Simulation summary

[HSE06@PBE] tetragonal Be₃B₂O₆ (No. 136): calculated band-gap energy = 9.59 eV
[r2SCAN meta-GGA] TiTaSi4 (C2/m), (110) surface, 10.3 Å film: calculated band-gap energy = 0.00 eV
[HSE06@PBE] orthorhombic CdZnSeS (No. 24): calculated band-gap energy = 2.10 eV; vs experiment: Cd0.5Zn0.5S0.5Se0.5 (wurtzite, P63mc): band gap 2.45 eV (film, 300 K, optical transmission)
[HSE06@PBE] cubic carbon (C) (No. 227), (111) slab, 22.6 Å film, hydrogen-capped: calculated band-gap energy = 3.18 eV; vs experiment: bulk C (diamond, Fd-3m): band gap 5.47 eV
[HSEsol] NaLiCr2F8 (Immm): calculated band-gap energy = 4.89 eV
[HSE06@PBE] tetragonal In₂GaP₃ (No. 119), (100) slab, 4.0 Å film: calculated band-gap energy = 2.27 eV
[HSE06@PBE] chalcopyrite NaPN₂: calculated band-gap energy = 6.16 eV
[DFT (PBEsol)] tetragonal In₂GaAs₃ (No. 119), (100) slab, 6.3 Å film: calculated band-gap energy = 0.20 eV
[HSE06@PBE] monoclinic Hf₂ZrS₆ (No. 12), free-standing 2D crystal, 1 layer: calculated band-gap energy = 2.09 eV
[HSE06 hybrid DFT] tetragonal magnesium hydride, (001) slab, 4.5 Å film: calculated band-gap energy = 4.13 eV
[HSE06 hybrid DFT] monoclinic ZrSnS₄ (No. 10): calculated band-gap energy = 0.49 eV
[HSE06@PBE] trigonal ordered Hg₀.₅Zn₀.₅S (No. 156): calculated band-gap energy = 1.30 eV
[DFT (PBE)] trigonal tin monophosphide (SnP) (No. 164), (112̄0) slab, 8.3 Å film (remark: doubtful: the gap is so narrow that the bands may be crossed or inverted): calculated band-gap energy = 0.04 eV
[DFT (PBEsol)] iron rhodium (FeRh), thin (110)-oriented layer, about 10 Å thick, with Al for the outermost Fe: calculated band-gap energy = 0.00 eV
[DFT (PBEsol)] CdTeMoO6 (P-421m), sheet, 2 layers: calculated band-gap energy = 2.91 eV; vs experiment: bulk CdTeMoO6 (tetragonal, P-421m): band gap 3.59 eV
[PBEsol+D3(BJ)] 2H-tin(IV) sulfide (No. 164), free-standing 2D crystal, 5 layers: calculated band-gap energy = 1.29 eV; vs experiment: SnS2 (P-3m1): band gap 2.27 eV (monolayer)